First-principles data

Crystal & Symmetry & System & Theory & Remark & Result & measured \\
\hline
Hf₂TiS₂Se₄ & P3m1, trigonal & (0001) plane strained biaxially by -4.5% & r2SCAN+D3(BJ) & - & atomic volume 21.6 Å^3/atom & - \\
ZrAgZn₂ & P4/mmm, tetragonal & - & DFT-r2SCAN & - & ρλ along the c-axis 8.234 10⁻¹⁶ Ω m² & - \\
Hf4P & Pm-3m & - & DFT-PBEsol & - & atomic volume 22.0 Å^3/atom & - \\
NaBa₂CsCl₆ & R3, rhombohedral & - & DFT-r2SCAN & - & static dielectric constant 6.2 & - \\
Ir₂AgAuSn₈ & I4/mmm, tetragonal & shear strain of +2.25% between the [001] and [100] directions & DFT-r2SCAN & - & mean density of states in a window of roughly ±0.4 eV centred on E_F 0.396 states/eV per atom; strain-induced change in total energy 0.846 meV atom⁻¹; tangential stress 0.523 GPa & - \\
Ga₅AlAs₄N₂ & P3m1, trigonal & - & DFT-PBEsol & - & compression modulus 83 GPa & - \\
Zr₃S₂Se₄ & P3̄m1, trigonal & - & r2SCAN+rVV10 & - & calculated band gap 0.58 eV & - \\
YScF₆ & Fm3̄m, cubic & - & PET-MAD-S 1.6+D3(BJ) (machine-learned potential) & - & atomic volume 18.3 Å^3/atom & - \\
ZrIrGa₅ & P4/mmm, tetragonal & - & DFT (LDA) & - & atomic volume 16.4 Å^3/atom & - \\
TiSi2-type titanium digermanide & - & -1.5% uniaxial deformation along [001] & HSE03 & - & mean density of states in a window of roughly ±0.2 eV centred on E_F 0.280 states/eV per atom; strain-induced change in total energy 2.766 meV atom⁻¹; applied uniaxial stress (σ > 0 for tension) -4.259 GPa & - \\
Hf6CNO & P312 & - & MS-B86bl & - & E_form -1.16 eV atom⁻¹ & - \\
CaNbO₃ & R3̄c, rhombohedral & - & DFT-r2SCAN & - & E_form -3.09 eV atom⁻¹ & - \\
wurtzite boron phosphide & - & (112̄0)-plane biaxial strain: +2.25%, cell clamped out of plane & PET-OMAD-S (machine-learned potential) & without LO-TO splitting & highest Γ-point phonon frequency 765 1/cm & unstrained BP (zinc blende, F-43m): highest zone-centre phonon = 794 cm⁻¹ (300 K, Raman scattering) \\
Zr₃O & R3̄c, rhombohedral & - & DFT-r2SCAN & - & E_form -1.53 eV atom⁻¹ & - \\
FrCs₃CuBr₃ & Amm2, orthorhombic & - & DFT-PBEsol & - & compression modulus 11 GPa & - \\
Au₂ZnGa₂ & P3̄m1, trigonal & - & r2SCAN+D3(BJ)-ATM+SOC & - & mean density of states in a window of roughly ±0.2 eV centred on E_F 0.226 states/eV per atom & - \\